First-principles data

compound  space group  system  method  remark  result  measured
Bi4Ni3(001) surface  C2/m  16.3 Å thick film  MACE-MPA-0 (machine-learned potential)  -  surface energy per unit area 0.2 J/m2  -
scheelite-type KO4I  -  Cu_i^× center, supercell of 24 atoms  PBE  doubtful  calculated widest gap in the density of states around EF 1.029 eV  -
Li3BN2  P42/mnm  Ge substituting for B, 1 in 4  HSEsol  -  calculated widest gap in the density of states around EF 1.141 eV; calculated HOMO-LUMO gap 0.000 eV  -
CsCl-type ruthenium monosilicide  -  As_Si center, 1 in every 16 substituted  r²SCAN  -  a 2.925 Å; mean distance between the dopant and its 8 nearest neighbours 2.558 Å; atomic volume change ΔΩ/Ω0 0.911 %  -
NbVO4  Imm2  O_i^× center, supercell of 24 atoms  PBEsol  -  average DOS within approximately ±0.4 eV of the Fermi level 0.331 states/eV per atom; spin polarization near EF 75.41 %; total spin magnetic moment of the cell 5.934 μ_B; maximum local spin moment 0.997 μ_B  -
NaSbSSe  R3m  neutral H interstitial, 28-atom cell  PBE  -  greatest distance moved by any host atom 0.666 Å  -
gold (Au)  -  slab model of the (311) surface, ~9 Å thick, outermost Au replaced by Ag  PBEsol  -  average DOS within approximately ±0.2 eV of the Fermi level 0.319 states/eV per atom  -
Ca3BN3  P4/mmm  -  SevenNet-l3i5 (machine-learned potential)  -  cell volume per atom 15 A^3/atom  volume = 14.78 Å³/atom (diffraction)
GeSnSi2O8  P2/m  -  rigid-ion Morse (force field)  -  cell volume per atom 9 A^3/atom  -
ReLi2Cl6  R-3  -  MACE-MPA-0+D3(BJ) (machine-learned potential)  -  G_VRH 7.67 GPa; VRH Young's modulus 19.92 GPa; single-crystal elastic constant C11 49.59 GPa; single-crystal elastic constant C12 15.46 GPa; single-crystal elastic constant C13 4.03 GPa; single-crystal elastic constant C33 20.30 GPa  -
SnPb4S2Se3  C2/m  -  r²SCAN  -  a 7.428 Å; b lattice parameter 4.289 Å; c-axis length 17.68 Å  -
TaNbO5  Pm  neutral O vacancy (site 1 of 5), 28-atom cell, from the pure elements  PBE  -  ΔEf 4.7 eV  -
Zn6CdO7  C2/m  N_O center (site 1 of 4), 14.3% N-doped  LDA  doubtful  total spin magnetic moment of the cell 0.402 μ_B; maximum local spin moment 0.092 μ_B  -
α-Sr2CrO4  I4/mmm  -  r²SCAN  -  average DOS within approximately ±0.4 eV of the Fermi level 0.337 states/eV per atom; spin polarization near EF 99.98 %; maximum local spin moment 1.643 μ_B  -
Al8P3As2Sb3  P3m1  neutral As-on-Sb antisite (site 1 of 3), 48-atom cell, from the pure elements  LDA  -  ΔEf -0.9 eV  -
Na2KAsO4  I-42m  Sn_As center, 1 in every 4 substituted  r²SCAN  -  a 5.770 Å; c-axis length 7.382 Å; mean distance between the dopant and its 4 nearest neighbours 1.953 Å; atomic volume change ΔΩ/Ω0 3.348 %  -